Computed values

Formula	Symmetry	System	Functional	Remark	Result	measured
rhombohedral Al₄FeGe₂La	R3̄m	-	r²SCAN	without LO-TO splitting	top optical phonon 336 cm⁻¹	-
hexagonal Ar (argon)	P6₃/mmc	pressurized to 3 GPa	SCAN+rVV10	-	calculated smallest direct gap 10.03 eV	Ar (Fm-3m) at ambient pressure: band gap 14.15 eV
trigonal GeSi₃	P3̄m1	-	HSE06	-	calculated band gap 1.0 eV	-
tetragonal FeN (iron mononitride)	I4/mmm	-	r²SCAN	-	density of states within about 0.4 eV of the Fermi level 0.750 states/eV per atom; largest spin moment on one atom 3.223 μB	-
tetragonal Al₄RuY₅	P4/mmm	-	r²SCAN+D3(BJ)	-	volume 22 Å³ per atom	-
cubic F₆HfZn	Fm3̄m	-	HSE06	-	calculated smallest direct gap 9.107 eV	-
1T-hafnium(IV) selenide	P3̄m1	ε_[0001] = -1%, uniaxial	rev-vdW-DF2	without LO-TO splitting	top optical phonon 215 cm⁻¹	-
trigonal AuBiMg	P3m1	-	PET-OMat-S (machine-learned potential)	-	volume 25 Å³ per atom	-
tetragonal In₂Ni	P4/mmm	-	LDA (VWN)	-	density of states within about 0.2 eV of the Fermi level 0.530 states/eV per atom; mean Fermi velocity 7.218 10⁵ m/s	-
chalcopyrite lithium selenogallate	-	-	N12	-	bulk modulus 39 GPa	-
monoclinic Cl₂HgSb₂Se₂	C2/m	+2.4% biaxial strain parallel to (001)	r²SCAN	-	longest distance from Se to its first shell of neighbours 2.807 Å; strain normal to the (001) plane -2.282 %	-
cubic Ta (tantalum metal)	Im3̄m	-1% biaxial strain parallel to (111)	PET-OMAD-S (machine-learned potential)	-	volume 18 Å³ per atom	unstrained Ta (Im-3m): volume 18.06 Å³/atom (diffraction)
Rb2TaMnF6	Fm-3m	-	SCAN	-	volume 16 Å³ per atom	-
orthorhombic Al₄CuPtRh₂	C222	-	PBEsol	-	resistivity at 300 K 13 μΩ cm	-
Ag2Rh5	I4/mmm	+3% uniaxial strain along [001], other dimensions held	PBEsol	without LO-TO splitting	top optical phonon 224 cm⁻¹	-
rhombohedral Se₄SnTeZn₄	R3m	-	N12	doubtful: it includes the strain energy of another functional's geometry	energy of formation -0.4 eV per atom	-
half-Heusler YPdSb	F-43m	-	r²SCANh	-	volume 24 Å³ per atom	-
monoclinic Co₂FeGa₃In	C2/m	-	r²SCAN	doubtful: the reference from which the result counts may be unsound	energy of mixing from FeCo2In4 and FeCo2Ga4 in the I4/mmm structure 38.29 meV/atom	-
tetragonal Rh₄TiZn₃	P4/mmm	at the lattice parameters of Al₃TiRh₄	r²SCAN	-	density of states within about 0.2 eV of the Fermi level 0.347 states/eV per atom	-
K2AgLiTeSe	I212121	-	LDA	-	mean electron mass 0.17 electron masses	-
cubic CaCu₄Pd	F4̄3m	-	rSCAN	doubtful: it includes the strain energy of another functional's geometry	energy of formation -0.2 eV per atom	-
β-HfNBr	R-3m	-	rVV10	-	volume 19 Å³ per atom	HfNBr (Pmmn): volume 21.12 Å³/atom (diffraction)
trigonal Pb₂S₃SeZn₂	P3m1	-	PET-OMat-S (machine-learned potential)	-	volume 28 Å³ per atom	-
tetragonal HfRu₂Zr	P4/mmm	at the lattice parameters of ZrTaRu₂	r²SCAN	-	resistivity times mean free path, ρλ (in the basal plane) 17.50 10⁻¹⁶ Ω m²; resistivity times mean free path, ρλ (along c) 21.10 10⁻¹⁶ Ω m²	-
KBaAs	F-43m	-	HSE06	doubtful	hole mass (harmonic mean over directions) 1.183 m_e	-
CoAs2	P21/c	+1% uniaxial strain along [010], other dimensions held	r²SCAN	-	energy relative to the unstrained cell 1.591 meV/atom; uniaxial stress, positive in tension 3.293 GPa	-
tetragonal GeSbV	I4mm	-	N12	-	volume 16 Å³ per atom	-
rhombohedral SeTeZn₂	R3m	+3% biaxial strain parallel to (0001)	PBEsol	-	volume 26 Å³ per atom	-
trigonal Al₅As₈Ga₃	P3m1	-	PBEsol	-	calculated band gap 0.8 eV	-
orthorhombic Pb₃STe₃Zn	Amm2	-	PBEsol	-	lowest optical phonon at the zone centre (negative if imaginary) 30.02 cm⁻¹	-
orthorhombic Cr₂Ge₃Sn	Amm2	-	PBEsol	doubtful: it relaxed to a cell whose proportions differ from the given one's by over 8%	bulk modulus 142 GPa	-
hexagonal SiSn	P6₃mc	pressurized to 1 GPa	PBEsol	-	calculated smallest direct gap 0.152 eV	-